First-principles data

## Ta2WCu, (110) film, roughly 9 Å in thickness, outermost Cu sites occupied by Pt
LDA (VWN) results
calculated VBM–CBM gap: 0.0 eV

## Mg5LaAg4 (P4/mmm, tetragonal), (110)-oriented surface, 9.3 Å thick
HSE results
calculated VBM–CBM gap: 0.0 eV

## MoRh2 (Pnma, orthorhombic), (001)-oriented surface, 12.3 Å thick
HSE results
calculated VBM–CBM gap: 0.0 eV
lab value: bulk MoRh2 (ε, hexagonal, P63/mmc): band gap = 0 eV (a metal, no gap)

## MnRhCoZn (F-43m, cubic), (110)-oriented surface, 6.1 Å thick
HSE results
calculated VBM–CBM gap: 0.0 eV

## CuAlSeS (Cc, monoclinic)
HSE results
calculated VBM–CBM gap: 2.7 eV

## V3W6Cr2, (110) film, about 8 Å thick (on the ordered crystal's own axes), with Mn for the outermost Cr
r²SCAN results
calculated VBM–CBM gap: 0.0 eV

## ordered Ag2Te0.5Se2.5 (I4/m, tetragonal), (110)-oriented surface, 12.3 Å thick
optB88-vdW results
calculated VBM–CBM gap: 0.0 eV

## TiB (Cmcm, orthorhombic), (100)-oriented surface, 6.5 Å thick
HSEsol results
calculated VBM–CBM gap: 0.0 eV
lab value: bulk TiB (Pnma): band gap = 0 eV (a metal, no gap)

## YAgSSe (P21)
N12-SX results
calculated VBM–CBM gap: 1.9 eV

## CaZn2Al2, (100) film, roughly 8 Å in thickness, outermost Al sites occupied by Ge
HSE results
calculated VBM–CBM gap: 0.0 eV

## YScVAsO8 (I-4m2, tetragonal)
revTPSS results
calculated VBM–CBM gap: 3.4 eV

## ZnCuO2 (P4/mmm, tetragonal)
M06-SX results
calculated VBM–CBM gap: 0.0 eV

## Ba4TeI4 (C2/m, monoclinic)
HSEsol results
calculated VBM–CBM gap: 0.0 eV

## NaSO4 (P-1), (001) surface, 11.5 Å film
HISS results
calculated VBM–CBM gap: 8.0 eV

## TeSe2 (C2)
GW (G0W0@r²SCAN) results
calculated VBM–CBM gap: 1.4 eV

## In4Sn2GaBi (P-4m2, tetragonal)
GAM results
calculated VBM–CBM gap: 0.0 eV

## MoPt2 (Immm, orthorhombic), (100)-oriented surface, 6.9 Å thick
HSEsol+SOC results
calculated VBM–CBM gap: 0.0 eV

## Mg4Pt2PdAg (R-3m, rhombohedral), (11-20)-oriented surface, 4.5 Å thick
GGA-PBEsol results
calculated VBM–CBM gap: 0.0 eV

## B3NPAs (Cm, monoclinic), (010)-oriented surface, 8.9 Å thick
HSE results
calculated VBM–CBM gap: 2.0 eV

## CuP2BiSe6 (R-3, rhombohedral), sheet, 1 monolayer
HSEsol results
calculated VBM–CBM gap: 2.3 eV
lab value: bulk CuP2BiSe6 (P-31c): band gap = 1.2 eV (powder, 295 K, diffuse reflectance)

## InTe (R-3m, rhombohedral), sheet, number of layers: 2
HSEsol results
calculated VBM–CBM gap: 1.5 eV
lab value: InTe (P63/mmc): band gap = 2.1 eV (film, 1 layer, scanning tunnelling spectroscopy)

## Cs2TlAs (P2_1/m, monoclinic), (010)-oriented surface, 7.5 Å thick
HSE12s results
calculated VBM–CBM gap: 0.8 eV

## BaSn2Te3 (C2/m, monoclinic)
HSE results
calculated VBM–CBM gap: 1.2 eV

## Mg2HgZnSe4 (I-42m, tetragonal), (100)-oriented surface, 11.9 Å thick
HSE results
calculated VBM–CBM gap: 2.2 eV